First-principles data

[DFT (r2SCAN)] Li7Zn2F11 (P1, No. 1): mass density = 3.42 g/cm³, signed distance to the hull of all other phases (positive above) = 32 meV/atom, cohesive energy of the solid = 4.15 eV per atom
[r²SCAN+U] Li2FeO3 (Cc, No. 9): mass density = 3.75 g/cm³
[DFT (r2SCAN)] Cs3Au3Sb2 (R-3m) (remark: without LO-TO splitting): highest optical phonon frequency at Γ = 182 cm⁻¹
[DFT (r2SCAN)] CoBeB (I4mm, No. 107): E_form = -0.07 eV per atom
[DFT (r2SCAN)] BaSeS (P213): E_form = -1.52 eV per atom
[r²SCAN+rVV10] CsRhP (P63/mmc, No. 194): magnetic moment = 0.00 μB per atom
[r²SCAN+rVV10] Na2GeN2 (Pbcn, No. 60), spin polarization neglected: E_form = -0.31 eV per atom
[DFT (PBEsol)] KNi2Se2 (I4/mmm, No. 139): E_form = -0.54 eV per atom
[DFT (PBE)] vacancy-ordered double perovskite Cs2SnCl6: mean atomic volume = 34.5 Å³ per atom; vs lab value: volume 30.77 Å³/atom (diffraction)
[r²SCAN+U] Ti4O5 (I4/m, No. 87): maximum local magnetic moment = 0.88 μB, magnetic polarization J = 0.00 T, energy advantage of parallel spin alignment over the best alternative arrangement = -231 meV per magnetic atom
[r²SCAN+U] Na2OsVO6 (R3, No. 146): mass density = 5.36 g/cm³, signed distance to the hull of all other phases (positive above) = 79 meV/atom
[DFT (r2SCAN)] AgAuF4 (I4/mcm, No. 140): computed band gap Eg = 1.28 eV